At the r2SCAN level, N₄Sc₂Zr₃ (P3̄m1) shows an enthalpy of formation of -1.9 eV/atom.

At the r2SCAN+U level, ferrous orthosilicate spinel shows a shear modulus μ of 66 GPa and a Young's modulus of 178 GPa. When it is measured, the shear modulus is 73.6 GPa (ultrasonic interferometry). When Fe2SiO4 (Pnma) is measured, the Young's modulus is 141 GPa (296 K, from the bulk modulus and Poisson's ratio measured by Chung).

According to r2SCAN+rVV10, ScBr (R-3m) has an enthalpy of formation of -1.3 eV/atom.

At the r2SCAN level, HfNbO₄ (I4₁md) shows a volume per atom of 12 A^3/atom.

According to r2SCAN+rVV10, Al₂O₇Rb₂Sb₂ (P3̄m1) has an enthalpy of formation of -2.4 eV/atom.

At the HSE06 level, CuAu-I Ga₀.₅Al₀.₅As shows a BTE-calculated κ_latt in the direction of easiest heat flow at 300 K (DFT-HSE06) of 44.85 W m⁻¹ K⁻¹.

At the r2SCAN level, Br₆PbPd(111) (C2/c) shows a specific surface energy of 0.1 J m⁻².

According to r2SCAN, CaCu₂Si₂(101) (I4/mmm) has a vacuum work function of 2.7 eV.

According to r2SCAN's bands fitted to HSE06's (with spin-orbit coupling), tetradymite (Bi2Te2S) (R-3m) (temperature: 600, bands: hse06, carriers: holes, doping: 19) has a band gap used in the calculation (HSE06 with spin-orbit coupling) of 0.18 eV.

At the r2SCAN level, Ca8Mn3N8 (C2/m) (remark: only rough, in a semimetal) shows a plasma frequency anisotropy ω_p,mid/ω_p,max along the principal axes of 0.20.

According to r2SCAN, Al₂As₂O₇Sr (R3̄c) has a ρ_calc of 3.64 g/cm^3, an E_hull (compound itself excluded from the hull) of -3 meV/atom and a cohesive energy per atom of 5.41 eV/atom.

At the r2SCAN level, CaBiSe2Br (C2/m) shows a net magnetic moment μ of 0.0 Bohr magnetons per atom.

At the r2SCAN level, Ti3AlC2 (P63/mmc) shows a r2SCAN square-wire resistivity ρ (w = 8 nm, T = 300 K, any SOC correction included) of 23.9 μΩ·cm, an electron momentum relaxation time at 300 K (Drude model) of 26.6 fs, a phonon-limited resistivity at 77 K from the Ziman formula (r2SCAN, including any spin-orbit correction) of 1.03 μΩ·cm, an intraband plasma energy at the r2SCAN level of 3.30 eV, a (1/ρ)(dρ/dT) of the phonon-limited resistivity at 300 K in r2SCAN with any SOC correction of 0.457 % per K and a resistivity anisotropy ρ_max/ρ_min (r2SCAN, with any spin-orbit correction) of 5.22.

According to r2SCAN, Pd₅Si(023) (C2/m) has a specific surface energy of 1.5 J m⁻².

According to HSE06, Ba₂CaO₁₅Sr₂Ti₅ (Amm2) has a calculated E_gap of 3.7 eV.

According to r2SCAN, cubic silver(I) molybdate has a ρ_calc of 6.21 g/cm^3, an E_hull (compound itself excluded from the hull) of -25 meV/atom and a cohesive energy per atom of 4.56 eV/atom. When it is measured, the density is 6.18 g/cm³.

According to r2SCAN, Ni₃Sc₃Zn (Cmcm) has a net magnetic moment μ of 0.0 Bohr magnetons per atom.

At the r2SCAN level, ditantalum boride(101) (I4/mcm) shows a vacuum work function of 3.6 eV.

According to HSE06+D3, Cu2BeGeTe4 (I-4) has a calculated E_gap of 0.9 eV.

At the HSE06 level, AlNOZn (Pmc2₁) shows a BTE-calculated κ_latt in the direction of easiest heat flow at 300 K (DFT-HSE06) of 29.93 W m⁻¹ K⁻¹.

According to r2SCAN, GePtSr (P2₁3) has an enthalpy of formation of -1.0 eV/atom.

At the r2SCAN+rVV10 level, AuIn₅S₄Se₄ (P4̄2m) shows a calculated E_gap of 0.4 eV.

At the r2SCAN level, potassium pentazolate (Pnma) shows an enthalpy of formation of 0.0 eV/atom.

According to r2SCAN, strontium gallate (P2₁/c) has a B_0 of 83 GPa.